{"formula": "diamond-cubic Ge (1 1 1)", "case": "10.0 Å thick hydrogen-passivated film", "xc": "hybrid DFT (HSE06)", "calculated band gap [eV]": 1.02}
{"formula": "BN", "case": "film with its surfaces parallel to the (101̄0) planes, approximately 9 Å thick, with Al on the outermost B sites", "xc": "DFT-PBEsol", "density of states within about 0.2 eV of the Fermi level [states/eV per atom]": 0.134}
{"formula": "ZrGeO₄ (1 0 0)", "sg": "No. 12", "case": "5.6-Å-thick slab", "xc": "HSE06@PBE", "calculated smallest direct gap [eV]": 5.393}
{"formula": "TiCo", "sg": "No. 123", "xc": "DFT-PBE", "longitudinal speed of sound in a polycrystal [km/s]": 6.211, "transverse speed of sound in a polycrystal [km/s]": 3.208, "elastic Debye temperature [K]": 451.9, "experimental value": "TiCo (Pm-3m): Debye temperature = 400 K (from elastic constants, quoted from Siethoff)"}